First-principles data

crystal & symmetry & theory & computed electronic band gap [eV] & lab value \\
\hline
orthorhombic NaLiAg$_2$O$_2$ & #72 & HSE06 & 2.13 & - \\
monoclinic MnSbS$_2$Br & #12 & HSE06 & 2.26 & - \\
monoclinic Sn$_2$P$_2$Se$_6$ & #7 & DD-RSH-CAM with spin-orbit coupling & 2.00 & band gap 2.0 eV (77 K) \\
CuAuH2S2 & P2/c & r²SCAN+D4 & 1.77 & - \\